Computed values

r²SCAN predicts that the (0001) hexagonal V3S4 surface (P63/m) (8.0 Å thick) has a work function Φ of 4.79 eV.
rev-vdW-DF2 predicts that a two-dimensional crystal of rhombohedral TaAsCl (R3m) (layer count 2) (remark: doubtful) has a work function Φ of 5.06 eV.
PBE predicts that the (101) surface of white tin (Sn) (17.0 Å thick) has a work function Φ of 4.01 eV. When Sn (I41/amd) is measured, the work function is 4.42 eV.
PBE gives the (10-10) trigonal Nb2C surface (P-3m1) (10.8 Å thick) a work function Φ of 3.26 eV.
PBEsol predicts that the (11-20) trigonal AuPdSn2 surface (P-3m1) (8.5 Å thick) has a work function Φ of 4.50 eV.
PBEsol gives the (010) surface of monoclinic NbTe2 (C2/m) (5.5 Å film) a work function Φ of 5.15 eV.
PBEsol+SOC gives a (001) film of RuPt4 (about 14 Å thick ({110} on the underlying cubic axes), with Au for the outermost Pt) a work function Φ of 4.79 eV.
LDA predicts that the (010) orthorhombic AuCuIn8 surface (C222) (11.9 Å thick) has a work function Φ of 4.08 eV.